Computed values

According to MS2, HfZrN₂ in P4/mmm has a volume of 11.7 Å³ per atom.
At the PBE+D3(BJ) level, HfS₂ in P6₃/mmc shows a volume of 21.4 Å³ per atom.
At the PBEsol level, Mo₃MnAl₂ in P4mm shows a volume of 14.3 Å³ per atom.
According to LDA, ScCu2AlO4 in P-3m1 has a volume of 11.0 Å³ per atom.
According to PBEsol, antiperovskite Ca₃NSb has a volume of 22.3 Å³ per atom. In experiments on Ca3NSb (Pm-3m), the volume is 22.87 Å³/atom (diffraction).
According to PBEsol, NiCuAl₂ in P4/mmm has a volume of 12.2 Å³ per atom.
According to PBEsol, vaesite (NiS₂) has a volume of 14.0 Å³ per atom. When it is measured, the volume is 15.32 Å³/atom (295 K, diffraction).
At the RPBE level, MgZnSn2O6 in R3 shows a volume of 12.1 Å³ per atom.
At the PET-MAD-S 1.6 (machine-learned potential) level, Cd₃F₂Br₄ in I4/mmm shows a volume of 30.1 Å³ per atom.
At the PBEsol level, Li₂VMoO₄ in P1̄ shows a volume of 8.5 Å³ per atom.
At the PBEsol level, Al₂InGa₃AsN₅ in P3 shows a volume of 13.1 Å³ per atom.
According to PBE, ScAlO₃ in R3c has a volume of 10.0 Å³ per atom. In the lab, ScAlO3 (Pnma) shows a volume of 9.30 Å³/atom (293 K, diffraction).
At the PBEsol level, Ga₅P₂As₃ in Imm2 shows a volume of 21.6 Å³ per atom.
According to r2SCAN, TeSe in P4/mmm has a volume of 28.0 Å³ per atom.
According to PBE, cubic SrNbO₃ has a volume of 13.4 Å³ per atom. Experiment gives SrNbO3 (Pnma) a volume of 13.07 Å³/atom (diffraction).
According to PBE+D3(BJ), ZnCdHg₂I₈ in I4̄2m has a volume of 39.1 Å³ per atom.
According to PET-OMAD-S (machine-learned potential), GeSiN₂O in Cm has a volume of 12.9 Å³ per atom.
At the PBEsol level, Mg2PdZn in P4/mmm shows a volume of 16.3 Å³ per atom.
According to MACE-MPA-0 (machine-learned potential), SnGeSb₂Te₃Se₂ in Cm has a volume of 31.8 Å³ per atom.
At the PET-OMat-S (machine-learned potential) level, V₆FeNi in Pm3̄ shows a volume of 12.6 Å³ per atom.
According to CHGNet 0.3.0 (machine-learned potential), WP2 in C2/m has a volume of 14.9 Å³ per atom. Experiment gives it a volume of 14.60 Å³/atom (diffraction).
At the rev-vdW-DF2 level, WMoSe₂Te₂ in Cm shows a volume of 23.1 Å³ per atom.
According to PBE, Al₆PN₂As₃ in P31m has a volume of 17.9 Å³ per atom.
At the WC level, Au shows a volume of 17.1 Å³ per atom. Experimentally, Au (Fm-3m) has a volume of 16.88 Å³/atom (293 K, diffraction).
According to WC, LaTiO₃ in R3̄c has a volume of 12.1 Å³ per atom. In experiments on LaTiO3 (Pm-3m), the volume is 12.05 Å³/atom (diffraction).
According to PET-MAD-S 1.6 (machine-learned potential), Mg₂SnSiN₄ in I4̄ has a volume of 12.2 Å³ per atom.
According to PBEsol, alpha-quartz SiO2 in P3221 has a volume of 12.9 Å³ per atom. When it is measured, the volume is 12.58 Å³/atom (diffraction).
At the PBE+D3(BJ) level, In₂TeSe in R3m shows a volume of 31.9 Å³ per atom.
According to revPBE, Cd2SeS in P-4m2 has a volume of 28.5 Å³ per atom.
According to SevenNet-l3i5 (machine-learned potential), SnHfSi₂O₈ in Imm2 has a volume of 10.4 Å³ per atom.
According to rev-vdW-DF2, In₂AlGaTe₄ in P3m1 has a volume of 33.6 Å³ per atom.
At the PBEsol level, FeCo₂ in P3̄m1 shows a volume of 10.7 Å³ per atom.